Computed values

| formula | space group | functional | result | measured |
|---|---|---|---|---|
| LaRu4P12 | #204 | DFT-PBEsol | G (polycrystalline average) 105 GPa; tensile modulus (isotropic) 264 GPa; Poisson coefficient ν in the isotropic approximation 0.255; second-order elastic constant C11 316 GPa; second-order elastic constant C12 111 GPa; second-order elastic constant C13 111 GPa | - |
| CuNb3O8 | #14 | revTPSS | unit-cell parameter a 7.516 Å; unit cell dimension b 5.062 Å; unit cell dimension c 15.315 Å; angle β between lattice vectors a and c 107.55 deg | a = 7.536 Å (powder X-ray diffraction, on the paper's own axes) |
| strontianite (SrCO3) | Pnma | r2SCAN+D3, Reuss's bound, as under hydrostatic pressure | compression modulus 64 GPa | bulk modulus = 58 GPa (strontianite, diamond-anvil direct volume measurement) |
| C | Fd-3m | vdW-DF-cx | volume 6 Å^3/atom | volume = 5.67 Å³/atom (303 K, diffraction) |